PBE run on Al₃InCd₂O₈ (Cm, #8), +3% isotropic strain within the (001) plane finished: me* = 0.26 mₑ
PBE run on Al₂GaP₃ (P3m1, #156) finished: orientationally averaged effective hole mass (harmonic average) = 0.281 mₑ
PET-OMat-S (machine-learned potential) run on europium telluride (Fm3̄m, #225) finished: volume per atom = 35.2 Å^3/atom [measured: volume = 35.68 Å³/atom (diffraction)]
r2SCAN run on CsCr3TaO9 (Pmn21) finished: maximum atom-resolved spin moment = 2.370 Bohr magnetons
MACE-MPA-0 (machine-learned potential) run on AlGaW₄C₂ (P6̄m2, #187) finished: single-crystal elastic constant C44 = 119.3 GPa, Poisson's ratio (Voigt–Reuss–Hill average) = 0.312, polycrystalline longitudinal sound velocity = 5.022 km s⁻¹, shear sound speed (polycrystalline) = 2.623 km s⁻¹, Debye characteristic temperature from elastic data = 370.0 K
PET-OMat-S (machine-learned potential) run on tungsten phosphide (P6₃mc, #186) finished: formation energy from the elements = 0.08 eV atom⁻¹
r2SCAN run on NaCl-type tin monosulfide finished: ρ_calc = 5.114 g/cc, avg. NN distance rNN = 2.904 Å, cell length a = 5.807 Å, mean S-site bond distance (CN = 6) = 2.904 Å [measured: a = 5.8 Å (diffraction); SnS (orthorhombic, Pnma): density = 5.08 g/cm³]
PBE run on NbTaLiKO₆ (R3, #146) (remark: doubtful: it includes the strain energy of another functional's geometry) finished: formation energy from the elements = -2.55 eV atom⁻¹
PBEsol run on In₂B₂SbP₃ (Fmm2, #42) finished: volume per atom = 19.1 Å^3/atom
SCAN run on ZnCdMg₂O₄ (P3m1, #156), P3m1 configuration, 40% heteroatomic pairs (remark: doubtful: it includes the strain energy of another functional's geometry) finished: total energy with respect to the P3m1 configuration with 20% unlike-atom pairs = -0.137 meV/atom
r2SCAN run on FeK₃F₆ (Fm3̄m, #225) (remark: doubtful: it includes the strain energy of another functional's geometry) finished: formation energy from the elements = -2.90 eV atom⁻¹
PBEsol run on wurtzite aluminum antimonide finished: computed Eg (direct) = 0.955 eV [measured: AlSb (F-43m): smallest direct gap = 2.15 eV]
PBEsol run on ordered PdGe₀.₂₅Si₀.₇₅ (Pm, #6) finished: volume per atom = 14.9 Å^3/atom
PBE run on NbWSi4 (Amm2) finished: ρ_calc = 7.446 g/cc, avg. NN distance rNN = 2.628 Å, cell length a = 4.133 Å, b = 3.291 Å, c = 12.76 Å, mean Nb-site bond distance (CN = 10) = 2.704 Å
LDA run on cobalt(II) selenide (P6₃/mmc, #194) finished: DOS within ~0.2 eV of EF = 0.934 states/eV per atom
PBE run on NbBiSr₂O₆ (P4/mmm, #123) finished: volume per atom = 16.1 Å^3/atom
PBEsol run on GaAl₂In₃P₃As₃ (Cm, #8) finished: cell length a = 7.078 Å, b = 12.26 Å, c = 7.065 Å, ρ_calc = 4.516 g/cc, avg. NN distance rNN = 2.428 Å, lattice angle β of the conventional cell = 109.5 degrees
B3LYP run on sphalerite zinc telluride finished: computed Eg (direct) = 2.566 eV [measured: band gap = 2.2 eV (sphalerite)]
HSE06@PBE run on GaInO₃ (R3̄, #148), -2% isotropic strain within the (0001) plane finished: computed Eg (direct) = 3.292 eV [measured: unstrained GaInO3 (β-Ga2O3 type, C2/m): band gap = 3.3 eV (approximate)]
GLLB-SC run on ordered CuI₀.₂₅Cl₀.₇₅ (P4̄3m, #215), -1% isotropic strain within the (111) plane finished: orientationally averaged effective hole mass (harmonic average) = 0.728 mₑ
PBEsol run on L21 SnFe₂Ti, (001) plane strained biaxially by -1.5%, remaining dimensions unchanged finished: lowest q = 0 optical phonon frequency ν_opt (minus sign if imaginary) = 239.9 1/cm
PBE0@PBE run on LiGaO2 (Pna21) finished: computed Eg (direct) = 5.582 eV [measured: band gap = 5.2 eV]
PBE run on Ni₂CrMo (P4/mmm, #123) (remark: doubtful) finished: volume per atom = 12.2 Å^3/atom
SevenNet-l3i5 (machine-learned potential) run on Li2TaNbO6 (P4/m) finished: formation energy from the elements = -2.50 eV atom⁻¹